| compound | space group | system | measured | method | remark | result |
|---|---|---|---|---|---|---|
| A15 Mo$_{3}$Ga | - | at 4.5 GPa | Mo3Ga (Pm-3n) at ambient pressure: volume = 15.05 Å³/atom (2 K, diffraction) | DFT (LDA) | - | average volume per atom 14.4 Å^3/atom |
| HfTi4Se10 | P-3m1 | -0.8% biaxial strain in the (0001) plane | - | PBE+D3(BJ) | - | out-of-plane strain normal to (0001) 0.368 % |
| tetragonal Ti$_{2}$Ta$_{2}$Al$_{5}$Ni | P4mm, No. 99 | - | - | PET-OMat-S (machine-learned potential) | - | Voigt–Reuss–Hill shear modulus 71.49 GPa; VRH-averaged elastic modulus E 182.0 GPa; C11 248.9 GPa; C12 52.53 GPa; C13 107.4 GPa; C33 171.3 GPa |
| rock-salt lithium chloride | - | -2% strain applied along the [111] axis | - | DFT-PBE | - | strain energy per atom 1.312 meV atom⁻¹; applied uniaxial stress (σ > 0 for tension) -1.220 GPa |
| In4TeSeS2 | P3m1, #156 | - | - | PBE+D3(BJ) | - | softest optical mode frequency at q = 0 (negative if unstable) 19.32 cm⁻¹ |
| rock-salt mercury(II) selenide | Fm$\bar{3}$m, No. 225 | - | HgSe (F-43m): volume = 27.98 Å³/atom (diffraction) | DFT (LDA) | - | average volume per atom 22.2 Å^3/atom |
| hexagonal La$_{3}$V$_{2}$B$_{3}$C$_{3}$ | P6$_{3}$/m, No. 176 | - | - | DFT-PBE | - | ΔH$_{f}$ -0.31 eV/atom |
| monoclinic Au$_{3}$In$_{2}$Sn | C2/m, No. 12 | - | - | DFT-PBEsol | - | ΔH$_{f}$ -0.10 eV/atom |
| D022 TiAl3 | I4/mmm | at 6 GPa | - | DFT-PBEsol | - | density of states N(E) averaged over approximately E$_{F}$ ± 0.2 eV 0.414 states/eV per atom; average Fermi velocity 4.733 10⁵ m/s; ħω_p (directional average) 4.340 eV; intraband plasma frequency ω$_{p}$ (E ∥ ab) 4.459 eV; bare c-axis plasma frequency ω$_{p}$,c 4.090 eV; direction-averaged ρλ 14.01 10⁻¹⁶ Ω m² |
| rhombohedral Cd$_{6}$HgTe$_{7}$ | R3m, No. 160 | - | - | RPBE | - | ΔH$_{f}$ -0.44 eV/atom |
| trigonal Ga$_{2}$AlN$_{3}$ | P3m1, No. 156 | -1% equibiaxial strain in (0001) | Ga2AlN3 (alloy, P63mc): band gap = 4.09 eV (film, photoluminescence peak) | HSE06@PBE | - | calculated minimum direct band gap 3.742 eV |
| B1 scandium(III) nitride | - | - | smallest direct gap = 2.1 eV (rock-salt) | r2SCAN+rVV10 | - | calculated minimum direct band gap 1.277 eV |
| GeSn4C | Cm | - | - | PET-MAD-S 1.6 (machine-learned potential) | without LO-TO splitting | ω$_{max}$(Γ) 587 cm⁻¹ |
| rhombohedral ordered Sn$_{1.5}$Ge$_{1.5}$N$_{4}$ | R3, No. 146 | - | - | vdW-DF-C09 | - | ΔH$_{f}$ -0.01 eV/atom |
| tetragonal SrPbTi$_{2}$O$_{6}$ | P4mm, No. 99 | - | - | DFT-PBEsol | - | cell parameter a 3.899 angstrom; cell length c 7.905 angstrom; density ρ 6.724 g/cm³; average nearest-neighbour interatomic distance 2.056 angstrom |
| tetragonal TiTaNbCo$_{9}$ | P4mm, No. 99 | - | - | MACE-MPA-0 (machine-learned potential) | - | K$_{0}$ 216 GPa |
| tetragonal WCo$_{3}$PtPd$_{3}$ | P$\bar{4}$m2, No. 115 | fixed WCo$_{3}$PtNi$_{3}$ cell | - | DFT-PBEsol | - | density of states N(E) averaged over approximately E$_{F}$ ± 0.2 eV 0.807 states/eV per atom; electron spin polarization in an energy window around E$_{F}$ -29.28 %; highest spin moment of any atom 0.868 μ_B |
| ordered NbSe$_{1.5}$Te$_{0.5}$ | - | two-dimensional structure | - | DFT (LDA) | doubtful: it includes the strain energy of another functional's geometry | ΔH$_{f}$ -0.70 eV/atom |
| ordered NbS$_{1.5}$Se$_{0.5}$ | - | two-dimensional structure | - | DFT (LDA) | - | density of states N(E) averaged over approximately E$_{F}$ ± 0.2 eV 0.830 states/eV per atom |
| rhombohedral Co$_{2}$PCl | R3m, No. 160 | at 2 GPa | - | DFT (LDA) | - | average volume per atom 14.5 Å^3/atom |
| hexagonal diamond elemental silicon | - | - | Si (Fd-3m): longitudinal speed of sound = 9.1 km/s, transverse speed of sound = 5.34 km/s; Si (phase not stated): Debye temperature = 658 K (1 to 100 K, calorimetric) | GFN1-xTB (tight binding) | - | aggregate compressional wave velocity V$_{P}$ 8.208 km s⁻¹; shear sound speed (polycrystalline) 4.601 km s⁻¹; Debye temperature Θ$_{D}$ from the average sound velocity 543.9 K |
| Ti3Ta2Al11 | P4mm | +3.6% uniaxial strain along [100], other dimensions held | - | EAM (force field) | - | strain energy per atom 5.174 meV atom⁻¹; applied uniaxial stress (σ > 0 for tension) 2.440 GPa |
| rhombohedral ScBi$_{2}$RuO$_{6}$ | R3, No. 146 | - | - | DFT-PBE | - | density of states N(E) averaged over approximately E$_{F}$ ± 0.2 eV 0.473 states/eV per atom; electron spin polarization in an energy window around E$_{F}$ -97.66 %; highest spin moment of any atom 0.760 μ_B |
| tetragonal Ti$_{2}$Ru$_{3}$Al$_{3}$ | P$\bar{4}$m2, No. 115 | +1.6% equibiaxial strain in (100) | - | DFT-PBE | - | average volume per atom 14.7 Å^3/atom |
| monoclinic SnSi$_{5}$C$_{6}$ | Cm, No. 8 | -3% equibiaxial strain in (001) | - | SevenNet-l3i5 (machine-learned potential) | - | strain energy per atom 32.27 meV atom⁻¹; half-trace of the in-plane stress tensor (compression negative) -15.97 GPa |
| cubic ordered Al$_{0.25}$Ga$_{0.75}$P | P$\bar{4}$3m, No. 215 | - | - | DFT-PBE | - | direction-averaged hole mass m$_{h}$ (harmonic mean) 0.236 m_0 |
| trigonal Mg$_{2}$Cd$_{2}$Se$_{3}$Te | P3m1, No. 156 | - | - | SevenNet-0+D3(BJ) (machine-learned potential) | - | average volume per atom 28.9 Å^3/atom |
| monoclinic Sr$_{2}$RuNbO$_{6}$ | C2/m, No. 12 | -1.6% equibiaxial strain in (001) | - | DFT-PBEsol | - | cell parameter a 9.526 angstrom; b-axis lattice constant 5.490 angstrom; cell length c 5.659 angstrom; density ρ 6.347 g/cm³; average nearest-neighbour interatomic distance 2.091 angstrom; shortest Sr–X distance (X in the first shell) 2.570 angstrom |
| CuAu-ordered GaAlN2 | P-4m2 | - | - | DFT-PBEsol | - | K$_{0}$ 195 GPa |
| tetragonal Ca$_{2}$TiSnO$_{6}$ | P4/mmm, No. 123 | at 6 GPa | - | DFT-PBEsol | doubtful | direction-averaged hole mass m$_{h}$ (harmonic mean) 1.120 m_0 |
| Co3NiSi8 | Pmmm | - | - | DFT-r2SCAN | - | calculated energy band gap 0.00 eV |
| monoclinic SnPtS$_{2}$Se$_{2}$ | C2/m, No. 12 | - | - | PBE+D3(BJ) | - | average volume per atom 21.2 Å^3/atom |